Sr(IO3)2 (P-1): theory against experiment

### Formation energy
| source | value | notes |
|---|---|---|
| expt. | -1019 kJ/mol, or -1.173 eV/atom | formation enthalpy, 298 K |
| DFT (r2SCAN) | -1.135 eV/atom | calculated |

### Density
| source | value | notes |
|---|---|---|
| expt. | 5.045 g/cm³ | 288 K |
| expt. | 5.04 g/cm³ | - |
| expt. | 5.05 g/cm³ | 288 K |
| DFT (r2SCAN) | 5 g/cm³ | calculated |

### Volume
| source | value | notes |
|---|---|---|
| expt. | 16.06 Å³/atom | 296 K, diffraction |
| DFT (r2SCAN) | 16.13 Å³/atom | calculated |